Computed values

| Compound | Symmetry | System | Theory | Remark | Result | experimental value |
|---|---|---|---|---|---|---|
| NbTi3O8 | Cmmm | In substituting for Ti (site 1 of 2), 1 in 6 | PBEsol | doubtful | DOS near E_F (about ±0.4 eV) 0.218 states/eV per atom | - |
| TiZrCN | R3m | neutral Ti vacancy, 28-atom cell | PBEsol | - | DOS near E_F (about ±0.4 eV) 0.213 states/eV per atom | - |
| tantalum(V) nitride | Cmcm | (001)-oriented surface, 5.1 Å thick film | PBEsol | - | valence band maximum below the vacuum level 5.21 eV | Ta3N5 (orthorhombic, Cmcm): ionisation energy 6.2 eV (nanostructure, UPS) |
| Li2SbAsO6 | R3 | - | r²SCAN | - | mixing energy relative to LiAsO3 and LiSbO3 in the R-3 structure 10.69 meV/atom | - |
| Si2CGe | P3m1 | (11-20)-oriented surface, 10.4 Å thick film | PBE | - | mean nearest-neighbor separation 2.027 Å; extent of the slab's atomic coordinates along the surface normal 10.38 Å; shortest interatomic contact 1.833 Å | - |
| hcp Ag | P63/mmc | (0001) surface, 18.8 Å film | SCC-DFTB (tight binding) | - | DOS near E_F (about ±0.2 eV) 0.338 states/eV per atom | - |
| Cd4Mg3ZnTe8 | I-4m2 | - | r²SCAN | doubtful: it includes the strain energy of another functional's geometry | mixing energy relative to CdZnTe2 and CdMgTe2 in the P-4m2 structure 3.314 meV/atom | - |
| WVS2Te2 | P3m1 | bismuth-on-tellurium substitution (next to 3 V), site fraction 1/8 | rSCAN | doubtful: it includes the strain energy of another functional's geometry | substitution energy E_sub 0.74 eV | - |
| TaNbMo4P6 | Cm | - | r²SCAN | - | DOS near E_F (about ±0.4 eV) 0.426 states/eV per atom | - |
| GaAlO3 | R3c | (11-20)-oriented surface, 7.3 Å thick film | PBE | - | valence band maximum below the vacuum level 7.07 eV | - |
| Janus SnSSe | P3m1 | free-standing 2D crystal, 5-layer | PBE+D3(BJ) | - | mean nearest-neighbor separation 2.642 Å; vertical height h between the lowest and highest atoms 26.79 Å; mean interlayer d-spacing 5.928 Å | - |
| Na2PtH6 | Fm-3m | (110)-oriented surface, 5.1 Å thick film | PBEsol | - | γ_surf 0.27 J m-2 | - |
| CaBiS2F | - | free-standing 2D crystal | PBE | - | a-axis length 3.936 Å; mean nearest-neighbor separation 2.527 Å; vertical height h between the lowest and highest atoms 11.27 Å; mean bond length at the Ca site for 4-fold coordination 2.380 Å | - |
| HfSiSe | P4/nmm | - | revTPSS | doubtful: it includes the strain energy of another functional's geometry | enthalpy of formation -1.11 eV per atom | - |
| Ga2PAs | P3m1 | (11-20)-oriented surface, 4.0 Å thick film | PBE | - | γ_surf 0.45 J m-2 | - |
| CoPdNi | P3m1 | - | PET-OMat-S (machine-learned potential) | without LO-TO splitting | highest Γ-point phonon frequency 271 cm^-1 | - |